Formula & Space group & experiment & Method & Remark & Result \\
\hline
MgS & P6$_{3}$/mmc & - & HSE06 & - & calculated band gap 4.04 eV \\
beta-SnSe & - & SnSe (Pnma): electronic permittivity 18 (single crystal, along b, 295 K, far-infrared reflectance) & r2SCAN & - & ε$_{∞}$ 21.98 \\
Cs$_{2}$TeSe$_{4}$ & Cmcm & - & DD-RSH-CAM with spin-orbit coupling & - & calculated E$_{g}$^dir − E$_{g}$ (DD-RSH-CAM) 0.05 eV \\
SrCdSbBr & P-3m1 & - & HSE06+D3 & - & calculated minimum direct energy gap 1.29 eV; crystal density 5.32 g/cm3; decomposition energy (negative if stable) 40 meV per atom \\
SrBi3Te4 & Pm-3m & - & r2SCAN & - & E$_{f}$ -0.53 eV atom⁻¹ \\
LaTh$_{2}$ & R-3m & - & r2SCAN & - & crystal density 9.94 g/cm3; decomposition energy (negative if stable) 12 meV per atom; atomization energy per atom 5.26 eV atom⁻¹; density of states at the Fermi energy 1.25 per eV per atom \\
CsAlO2 & Fd-3m & - & r2SCAN & - & ε$_{∞}$ 3.07; lowest optical phonon frequency 74 cm-1; frequency of the highest optical mode at the Γ point (LO–TO splitting included) 920 cm-1; spectral width with ε′ < 0 between 770 and 1250 cm⁻¹ 70 cm-1 \\
LiBiS2 & Fd-3m & - & r2SCAN & without LO-TO splitting & highest Γ-point phonon frequency 261 cm-1 \\
Na2SiP2 & Ibam & - & r2SCAN+rVV10 & - & calculated band gap 1.13 eV \\
Ba$_{4}$ZnTiTa$_{2}$O$_{12}$ & P4/mmm & - & r2SCAN & - & crystal density 7.51 g/cm3; decomposition energy (negative if stable) 18 meV per atom; atomization energy per atom 6.38 eV atom⁻¹ \\
ThGeSe & I4/mmm & - & PBEsol & - & resistivity ρ at 300 K 28.0 uOhm cm \\
La2ZnO4 & I4/mmm & - & G0W0@r2SCAN & - & minimum direct G0W0 band gap (r2SCAN starting point) 3.44 eV; direct QP gap minus fundamental QP gap (G_0W_0 from r2SCAN) 1.02 eV \\
BiTeCl & P6$_{3}$mc & - & r2SCAN+D4 & - & static relative permittivity 24.4 \\
NaNbO$_{3}$ & R-3c & - & r2SCAN+rVV10 & - & total magnetic moment per atom 0.00 μB/atom \\
SnS2 & Pmmn & - & HSE06+D3 & - & atomic volume 22.0 Å³/atom \\
Ca4ICl3F4 & P4mm & - & r2SCAN & - & optical dielectric constant calculated with r2SCAN 2.96 \\
CsCl-type NaCl & - & NaCl (Fm-3m): cohesive energy 153 kcal/mol; NaCl (halite, Fm-3m): density 2.16 g/cm³ (298 K) & r2SCAN+rVV10 & - & crystal density 2.39 g/cm3; decomposition energy (negative if stable) 153 meV per atom; atomization energy per atom 3.22 eV atom⁻¹ \\
PdCd$_{2}$ & Pnma & - & r2SCAN & - & planar-surface α$_{s}$ 25 %; negative of the ratio of the real to the imaginary part of the permittivity at 633 nm 1.53; optical reflectivity at a wavelength of 633 nm 77 %; visible light transmittance of a film 10 nm thick 43 % \\
BiWN$_{3}$ & R3c & - & r2SCAN & - & total magnetic moment per atom 0.00 μB/atom \\
ScNiGa$_{2}$ & Cmcm & volume 15.59 Å³/atom (diffraction) & r2SCAN & - & atomic volume 15.3 Å³/atom \\
LiMoN$_{2}$ & R3m & LiMoN2 (R3): formation enthalpy -390 kJ/mol, or -1 eV/atom (high-temperature calorimetry) & r2SCAN & - & E$_{f}$ -0.62 eV atom⁻¹ \\
ThW$_{2}$O$_{8}$ & I4/m & - & HSE06 & - & calculated band gap 5.47 eV \\
ZrTa2NbB4 & Pmm2 & - & isotropic Eliashberg theory in PBEsol & - & isotropic Eliashberg T$_{c}$ 0.0 K \\
Ba$_{2}$NH & R-3m & volume 23.97 Å³/atom (293 K, diffraction) & r2SCAN & - & atomic volume 24.0 Å³/atom \\
SrCeO$_{3}$ & Pnma & - & DD-r2SCANH with spin-orbit coupling & - & E$_{g}$^dir − E$_{g}$ (DD-r2SCANH) 0.00 eV \\
CaBe2Ge2-type PrNi$_{2}$As$_{2}$ & - & - & r2SCAN & - & atomic volume 16.7 Å³/atom \\
PtGa$_{6}$Si$_{2}$O$_{9}$ & Fm-3m & - & r2SCAN & - & crystal density 6.52 g/cm3; decomposition energy (negative if stable) 118 meV per atom; atomization energy per atom 5.16 eV atom⁻¹ \\
LiMgGa & P-62m & - & PBE & - & total magnetic moment per atom 0.00 μB/atom \\
KCu$_{3}$Se$_{2}$ & C2/m & - & r2SCAN & - & atomic volume 19.6 Å³/atom \\
LiBeB & P2$_{1}$/m & - & PBEsol with the coupling to phonons & - & linear specific heat coefficient 0.95 mJ/(mol K²) \\
YNiC & P4$_{2}$/mmc & - & PBEsol & - & average linear CTE at 300 K from full quasi-harmonic PBEsol calculations 6.2 ppm/K; PBEsol thermal expansion mode cancellation ratio −α$_{neg}$/α$_{pos}$ at 300 K 0.0 % \\
rhombohedral Cr2S3 & R-3 & ordered moment 1.36 μB (β, for Cr, 4.2 K, Cr II site) & r2SCAN & the magnetic order is undecided & maximum local magnetic moment 2.65 μ_B; saturation magnetic polarisation J$_{s}$ 0.00 T; energy by which FM order is favored over the best competing order -19 meV per magnetic atom \\